First-principles data

Task: estimate the PBE result for the (11-20) surface of Cd2AsCl (P3m1) (6.7 Å film).
Answer: mean distance to the closest neighbouring atom 2.593 Å, film thickness t from the outermost nuclear positions 5.162 Å and shortest interatomic distance d_min 2.540 Å

Task: estimate the PBEsol result for the (11-20) surface of Al4 Cu1 Pt1 (#166) (4.1 Å thick).
Answer: DOS within ~0.2 eV of EF 0.627 states/eV per atom

Q: What does PBE give for scheelite-type YVO4 (I41/a)?
A: The ρ_calc is 4.668 g cm⁻³, the mean distance to the closest neighbouring atom is 1.843 Å, the lattice parameter a is 5.066 Å, the unit-cell edge length c is 11.30 Å and the mean separation ⟨d⟩ between yttrium and its 8 closest neighbors is 2.385 Å.
When YVO4 (I41/a) is measured, a = 5.04, c = 11.24 Å (powder, X-ray diffraction). When YVO4 (I41/amd) is measured, the density is 4.22 g/cm³ (298 K).

Task: estimate the LAK result for O4 Ti1 W1 (#113).
Answer: DOS within ~0.4 eV of EF 0.471 states/eV per atom

Task: estimate the PBE result for a Si atom occupying a Sb lattice site (next to 2 Se and 4 Te) in ordered Sb2Se0.5Te2.5 (#10) (25% Si doping).
Answer: calculated HOMO-LUMO gap 0.000 eV

Q: What does MACE-MPA-0 (machine-learned potential) give for Ti3Hf2C2N3 (Cm)?
A: The heat of formation is -1.5 eV per atom.

Task: estimate the PBE result for the (010) surface of Al2 Co1 Cu1 (#65) (14.0 Å thick).
Answer: DOS within ~0.2 eV of EF 0.703 states/eV per atom

Q: What does PBEsol give for a (110)-oriented slab of Co1 Fe1 (thickness of about 10 Å, with substitution of the outermost Fe by Ti)?
A: The DOS within ~0.2 eV of EF is 0.800 states/eV per atom, the DOS spin polarization near EF is -10.86 % and the highest spin moment of any atom is 2.739 μ_B.

Task: estimate the PBEsol result for the (010) surface of Fe2 Ni1 (#71) (5.1 Å thick).
Answer: net magnetization 2.1 Bohr magnetons per atom

Q: What does PBEsol give for the (11-20) surface of θ-tantalum(III) nitride (#187) (8.8 Å thick)?
A: The surface energy γ is 3.5 J/m2.

Q: What does PBE give for Co1 Hf1 Si1 (#216)?
A: The c11 is 248.0 GPa, the c12 is 112.9 GPa, the c44 is 40.36 GPa, the Poisson's ratio (Hill) is 0.358, the longitudinal sound speed in the polycrystalline material is 4.962 km s⁻¹ and the transverse acoustic velocity vT in polycrystalline form is 2.336 km s⁻¹.

Q: What does PBE give for the (11-20) surface of B2 N1 P1 (#160) (8.7 Å thick)?
A: The valence band maximum below the vacuum level is 4.9 eV.